First-principles data

Formula  Space group  Case  Functional  Remark  Result  observed
Hf-V-Mn compound HfVMn2  Fm-3m  -  PBEsol  -  calculated band-gap energy 0.00 eV  -
Hf4SnI4 (hafnium tin iodide)  Ibam  -  r²SCAN+rVV10  -  total magnetic moment per atom 0.00 μ_B/atom  -
NaCu2VSe4 (sodium copper vanadium selenide)  Cc  -  HSE06  -  calculated band-gap energy 1.68 eV  -
CaEuAs2  P63/mmc  -  r²SCAN+U  -  ΔE(2+ → 3+) 0.61 eV per ion; volume contraction on going from the divalent to the trivalent state 5.1 %  -
Mo2Ir2PtB5 (molybdenum iridium platinum boride)  Imm2  -  r²SCAN  -  formation energy from the elements -0.38 eV/atom  -
Lu2Ru3Si5  Ibam  -  r²SCAN  -  contribution of silicon p states to the DOS at the Fermi energy 0.041 per eV per atom of any kind  -
LiGaO2 (lithium gallium oxide)  Cmc21  -  r²SCAN+U  -  atomic volume 9.0 Å³ per atom  LiGaO2 (Pna21): volume 10.75 Å³/atom (diffraction)
CsSc2F7 (cesium scandium fluoride)  I4/mcm  -  r²SCAN  -  atomic volume 17.2 Å³ per atom  -
BLiO2  P21/c  spin polarization neglected  r²SCAN+rVV10  -  formation energy from the elements -2.57 eV/atom  BLiO2 (P21/c): formation enthalpy -1019.2 kJ/mol (298.15 K)
BaNi3P3 (barium nickel phosphide)  Pm-3n  -  r²SCAN  -  total magnetic moment per atom 0.00 μ_B/atom  -
N6Sr  I422  -  r²SCAN  -  total magnetic moment per atom 0.00 μ_B/atom  -
Li5Co3O8  F222  -  r²SCAN+U  -  atomic volume 7.9 Å³ per atom  -
Cs3NaW2O8  P-3m1  -  HSE06  -  formation energy from the elements -2.18 eV/atom  -
CaYB8  Cmmm  -  r²SCAN  -  formation energy from the elements -0.56 eV/atom  -
AgNO3  Pnma  -  r²SCAN  -  formation energy from the elements -0.28 eV/atom  AgNO3 (Pbca): formation enthalpy -124.4 kJ/mol (298 K)
Ag2ReI6 (silver rhenium iodide)  I4/mmm  -  r²SCAN+rVV10  -  calculated direct gap Eg^dir 0.14 eV  -
Ca2FeTiO6 (calcium iron titanium oxide)  P21/c  -  r²SCAN+U  -  mass per unit volume 4.23 g/cm³; signed distance to the hull of all other phases (positive above) 36 meV per atom; total DOS at the Fermi energy 0.18 per eV per atom  -
Sc3GaO6  Pna21  -  HSE06  -  total magnetic moment per atom 0.00 μ_B/atom  -
KBiO2 (potassium bismuth oxide)  Fdd2  -  r²SCAN+rVV10  -  mass per unit volume 6.40 g/cm³; E_coh 3.79 eV/atom  -
Sr3Ni2O6 (strontium nickel oxide)  I4/mmm  -  r²SCAN+U  the magnetic order is undecided  total magnetic moment per atom 0.00 μ_B/atom  -
La-Ag-Au compound LaAgAu  C2/m  -  r²SCAN  -  atomic volume 24.0 Å³ per atom  -
Gd2AuGe6 (gadolinium gold germanide)  C2/m  -  r²SCAN  -  atomic volume 20.6 Å³ per atom  -
orthorhombic N4Zr3  -  -  r²SCAN  -  formation energy from the elements -1.81 eV/atom  -
ZrNbN3 (zirconium niobium nitride)  R-3  -  r²SCAN  -  total magnetic moment per atom 0.00 μ_B/atom  -